Computed values

At the DFT-PBEsol level, PtNi2Cu3 [Amm2, #38] (+1.12% shear strain between [001] and [100]) shows an average DOS within approximately ±0.2 eV of the Fermi level of 0.709 states/eV per atom, a strain energy of 0.198 meV per atom and a shearing stress (τ) of 0.476 GPa.
According to DFT-r2SCAN, InSbSeTe2 [C2, #5] (remark: doubtful: it includes the strain energy of another functional's geometry) has a formation energy from the elements of -0.22 eV atom⁻¹.
According to MS0, C2Cl4N3P [Cmcm] (at 1.5 GPa) (remark: doubtful) has an effective mass of electrons of 3.44 m_e.
At the DFT-PBEsol level, MgLa3Ce3Sn [P-4m2] (+1% biaxial strain in the (110) plane) shows a lattice parameter a of 4.876 Å, a length of lattice vector c of 9.682 Å, a ρ of 7.072 g cm⁻³, an average nearest-neighbor distance of 3.414 Å, a shortest Ce nearest-neighbour distance of 3.410 Å and a d_max from Ce to its first coordination shell of 3.474 Å.
According to PET-OMAD-S (machine-learned potential), RuCu5 [P4/mmm, #123] has a V/N of 11.8 Å^3/atom.
According to PET-OMat-S (machine-learned potential), SrMgZnSi2 [P42/mmc, #131] has a V/N of 21.0 Å^3/atom.
At the DFT-r2SCAN level, magnesium metagermanate (MgGeO3) [Pbca, #61] (-0.75% biaxial strain in the (001) plane) shows a lowest optical phonon frequency at Γ (imaginary shown as negative) of 59.19 cm-1.
According to DFT-PBEsol, Ti2Ta2Cr2C3 [C2/m, #12] has a V/N of 11.8 Å^3/atom.
According to mBEEF, Y6AsP4Bi [C2/m, #12] (+1.6% uniaxial strain along [001], other dimensions held) has an average DOS within approximately ±0.4 eV of the Fermi level of 0.092 states/eV per atom.
At the DFT-r2SCAN level, Ba5SrTi4O14 [Amm2, #38] (+1% uniaxial strain along [001], other dimensions held) shows a strain energy of 0.650 meV per atom and a uniaxial stress σ (positive in tension) of 1.909 GPa.
In the lab, InSe (P63/mmc) shows a band gap of 1.34 eV (as the energy of the lowest free exciton, at 17 K, by optical absorption, on a single crystal). At the B1WC level, beta-InSe [P63/mmc] (at 0.5 GPa) shows a calculated minimum direct band gap of 1.223 eV.
According to MS-PBEl, Au3Ag4 [Immm, #71] has a calculated bandgap energy of 0.00 eV.
According to PET-MAD-S 1.6 (machine-learned potential), Bi3SbS3 [P21/m, #11] (+2% biaxial strain in the (100) plane, other dimensions held) has a strain energy of 3.171 meV per atom and an avg. in-plane stress (+ = tension) of 0.774 GPa.
At the DFT-PBEsol level, Ga4Al2AsSb5 [C2, #5] (+0.5% biaxial strain in the (001) plane) shows a V/N of 27.9 Å^3/atom.
According to DFT-PBEsol, Ta3W2Co [Cmmm, #65] (on the lattice of Ta3W2Mo) has an average nearest-neighbor distance of 2.761 Å and an average nearest-neighbor distance at the 8-coordinate Co site of 2.760 Å.
At the DFT-PBEsol level, A15 V3Co (+3% uniaxial strain along [110], other dimensions held) shows a calculated bandgap energy of 0.00 eV.